First-principles data

## Al<sub>4</sub>PSb<sub>3</sub> [Pmm2], +1% biaxial strain in the (001) plane
DFT-PBEsol results
energy relative to the unstrained cell: 1.414 meV/atom
mean in-plane stress, positive in tension: 0.856 GPa

## SrBaDySbO<sub>6</sub> [F-43m]
DFT-r2SCAN results
density of states within about 0.2 eV of the Fermi level: 0.670 states/eV per atom
spin polarisation near the Fermi level: -100 %
largest spin moment on one atom: 4.828 μB

## zinc aluminate [Fd-3m], on the lattice of ZnGa2O4
DFT-PBEsol results
shear modulus (Hill average): 93.30 GPa
Young's modulus (Hill average): 227.3 GPa
elastic constant C11: 214.4 GPa
elastic constant C12: 94.52 GPa
elastic constant C44: 125.5 GPa
measured: unstrained ZnAl2O4 (gahnite, Fd-3m): shear modulus 95.1 GPa (Voigt-Reuss-Hill average, Brillouin scattering); unstrained ZnAl2O4 (spinel, Fd-3m): Young's modulus 242 GPa (ceramic, fully dense), C11 295 GPa (single crystal, 298 K, Brillouin scattering), C12 163 GPa (single crystal, 298 K, Brillouin scattering), C44 139 GPa (single crystal, 298 K, Brillouin scattering)

## TeO3 [R-3c]
DFT-r2SCAN results
lowest optical phonon at the zone centre (negative if imaginary): 226.5 cm⁻¹

## HfZr<sub>3</sub>O<sub>8</sub> [Pmm2], +3% biaxial strain in the (010) plane, other dimensions held
DFT-PBEsol results
energy relative to the unstrained cell: 24.02 meV/atom
mean in-plane stress, positive in tension: 10.39 GPa

## Mg<sub>4</sub>ZrN<sub>4</sub> [P-43m], +1.5% biaxial strain in the (001) plane
rVV10 results
mean electron effective mass: 0.37 electron masses

## mullite-type Bi<sub>2</sub>Al<sub>4</sub>O<sub>9</sub>, +2% biaxial strain in the (001) plane
PET-MAD-S 1.6 (machine-learned potential) results
energy relative to the unstrained cell: 6.844 meV/atom
mean in-plane stress, positive in tension: 4.468 GPa

## hafnium nitride [P6<sub>3</sub>mc]
DFT-PBE results
density: 10.68 g/cm³
mean distance to the nearest neighbour: 2.130 Å
lattice constant a: 3.490 Å
lattice constant c: 5.676 Å
shortest distance from Hf to another atom: 2.130 Å
measured: HfN (Fm-3m): density 13840 kg/m³, or 13.84 g/cm³

## NaCl-type cerium antimonide, -2% biaxial strain in the (001) plane
DFT-PBEsol results
net magnetic moment: 0.34 μB per atom
measured: unstrained CeSb (field-aligned paramagnetic phase above the 1/3 plateau, Fm-3m): saturation moment per atom 1 μB (single crystal, SQUID magnetometry)

## indium monosulfide [R3m]
HSE06@PBE results
theoretical band gap: 1.31 eV
measured: InS (orthorhombic, Pnnm): band gap 1.9 eV

## LiHgB<sub>2</sub> [P-6m2], at 6 GPa
DFT-PBE results
volume: 12.6 Å³ per atom

## Ni<sub>2</sub>P<sub>2</sub>S<sub>3</sub>Se<sub>3</sub> [R3]
optB88-vdW results
formation energy: -0.23 eV per atom

## RbOH [Cmcm], +3% shear strain between [010] and [001]
DFT (LDA) results
hole mass (harmonic mean over directions): 1.579 m_e
energy relative to the unstrained cell: 0.030 meV/atom
shear stress: 0.055 GPa

## beta-H<sub>2</sub>NiO<sub>2</sub>, -0.75% biaxial strain in the (0001) plane
rev-vdW-DF2 results
largest spin moment on one atom: 1.586 μB
energy relative to the unstrained cell: 0.754 meV/atom
mean in-plane stress, positive in tension: -1.661 GPa
measured: unstrained H2NiO2 (beta, brucite type, P-3m1): ordered moment 2 μB (powder, for Ni, neutron diffraction)

## La<sub>5</sub>YO<sub>9</sub> [R3], +2.4% biaxial strain in the (0001) plane
SevenNet-0 (machine-learned potential) results
volume: 16.4 Å³ per atom

## Zr<sub>4</sub>Co<sub>4</sub>Sb<sub>3</sub>As [P-43m]
RPBE results
remark: without LO-TO splitting
highest zone-center phonon frequency: 255 cm⁻¹

## Al5InTe3Se3, sheet, +1% biaxial strain in its plane
DFT-r2SCAN results
remark: doubtful
ionization potential: 5.52 eV

## zinc-blende aluminum nitride, +0.8% biaxial strain in the (001) plane
GW (G0W0 from PBE) results
theoretical smallest direct gap: 5.459 eV
measured: AlN (F-43m): smallest direct gap 5.93 eV (film, spectroscopic ellipsometry)

## magnesium titanate [C2/m], +1.5% biaxial strain in the (001) plane
DFT-PBEsol results
lowest optical phonon at the zone centre (negative if imaginary): 110.8 cm⁻¹

## Ga2TeSe [R3m]
PET-MAD-S 1.6+D3(BJ) (machine-learned potential) results
formation energy: -0.53 eV per atom

## AuInAs2 [P4/mmm]
DFT-PBEsol results
formation energy: 0.24 eV per atom

## MnPtNiGa [F-43m]
MACE-MPA-0 (machine-learned potential) results
volume: 13.8 Å³ per atom

## CoNiAl [Cm]
PET-OMat-S (machine-learned potential) results
lowest optical phonon at the zone centre (negative if imaginary): 86.48 cm⁻¹

## LuPb<sub>2</sub>AsS<sub>6</sub> [P4/mmm]
DFT-r2SCAN results
formation energy: -0.46 eV per atom

## Bi<sub>2</sub>As<sub>2</sub>SeS<sub>3</sub>Te<sub>2</sub>, two-dimensional (2D) nanosheet
DFT-PBEsol results
remark: doubtful
electron affinity: 4.82 eV

## Cu<sub>3</sub>FeSb<sub>2</sub> [P4mm]
MACE-MPA-0 (machine-learned potential) results
shear modulus (Hill average): 29.30 GPa
Young's modulus (Hill average): 78.90 GPa
elastic constant C11: 110.2 GPa
elastic constant C12: 60.79 GPa
elastic constant C13: 76.84 GPa
elastic constant C33: 133.9 GPa

## TlScS2 [P63/mmc], -1% biaxial strain in the (0001) plane
PET-OMAD-S (machine-learned potential) results
volume: 21.8 Å³ per atom

## HfZrMo<sub>2</sub>Si<sub>2</sub> [Pmc2<sub>1</sub>], -0.8% biaxial strain in the (001) plane
PET-OMat-S (machine-learned potential) results
energy relative to the unstrained cell: 2.311 meV/atom
mean in-plane stress, positive in tension: -2.729 GPa

## Ba3Ca3AlBiO2 [P-4m2]
SevenNet-0 (machine-learned potential) results
lowest optical phonon at the zone centre (negative if imaginary): -73.94 cm⁻¹

## LiPbP [P4<sub>2</sub>/mmc]
PET-MAD-S 1.6 (machine-learned potential) results
remark: without LO-TO splitting
highest zone-center phonon frequency: 590 cm⁻¹

## In<sub>2</sub>AlAs<sub>3</sub> [I-4m2], -2% uniaxial strain along [110]
MACE-MPA-0 (machine-learned potential) results
remark: without LO-TO splitting
highest zone-center phonon frequency: 322 cm⁻¹

## Ta<sub>3</sub>W<sub>4</sub>Ag [Pm]
DFT-PBE results
volume: 17.0 Å³ per atom